{"formula": "Au3TaTe4", "sg": "No. 215", "xc": "r2SCAN", "remark": "doubtful: two programs disagree under PBEsol", "electron effective mass [m_e]": 0.74}
{"formula": "Cu2As", "sg": "P4/nmm", "xc": "HSE06", "density of states within about 0.2 eV of the Fermi level [states/eV per atom]": 0.264}
{"formula": "LaZn4Ag2", "sg": "No. 139", "xc": "r2SCAN", "formation energy [eV/atom]": -0.24}
{"formula": "SrCuYS3", "sg": "Cmcm", "xc": "HSE06", "calculated band gap [eV]": 2.30}
{"formula": "PtTiNb2S8", "sg": "No. 156", "case": "-1.2% (0001) biaxial strain", "xc": "HSE06+D3(BJ)", "volume [Å³/atom]": 17.6}
{"formula": "Rb2Li2ThO4", "sg": "No. 12", "xc": "r2SCAN", "calculated band gap [eV]": 4.28}
{"formula": "TaNb5Ir2", "sg": "No. 139", "xc": "r2SCAN", "formation energy [eV/atom]": -0.30}
{"formula": "Cs2SiClBr5", "sg": "No. 107", "xc": "PBEsol", "electron effective mass [m_e]": 0.47}
{"formula": "CaMgCu", "sg": "I4mm", "xc": "HSE12s", "volume [Å³/atom]": 23.5}
{"formula": "Al5AsSb4", "sg": "No. 119", "xc": "PBEsol", "elastic constant C13 [GPa]": 42.65, "elastic constant C33 [GPa]": 83.46, "elastic constant C44 [GPa]": 38.60, "Poisson's ratio (Hill average)": 0.272, "Vickers hardness (empirical estimate) [GPa]": 4.598, "longitudinal speed of sound in a polycrystal [km/s]": 4.837}
{"formula": "Ba2Sr2AsSbBr2", "sg": "No. 10", "xc": "optB88-vdW", "volume [Å³/atom]": 37.9}
{"formula": "rock-salt InN", "sg": "Fm-3m", "xc": "GFN1-xTB (tight binding)", "volume [Å³/atom]": 14.4, "lab value": "InN (P63mc): volume 15.39 Å³/atom (diffraction)"}
{"formula": "Cd3Zn3SeTe5", "sg": "No. 156", "case": "1.5 GPa", "xc": "HSE06", "lattice constant a [Å]": 4.378, "lattice constant c [Å]": 21.79, "density [g/cm³]": 5.741, "mean distance to the nearest neighbour [Å]": 2.660, "shortest distance from Se to its first shell of neighbours [Å]": 2.457, "longest distance from Se to its first shell of neighbours [Å]": 2.608}
{"formula": "Cd5ZnTe3SSe2", "sg": "No. 8", "xc": "PET-OMat-S (machine-learned potential)", "transverse speed of sound in a polycrystal [km/s]": 1.682, "elastic Debye temperature [K]": 178.5}
{"formula": "PbSn4SeTe4", "sg": "No. 107", "xc": "r2SCAN", "volume [Å³/atom]": 32.3}
{"formula": "wurtzite mercuric sulfide", "xc": "HSE06+D3(BJ)", "remark": "doubtful: it includes the strain energy of another functional's geometry", "formation energy [eV/atom]": -0.29, "lab value": "HgS (phase not stated): formation enthalpy -58.2 kJ/mol (298 K)"}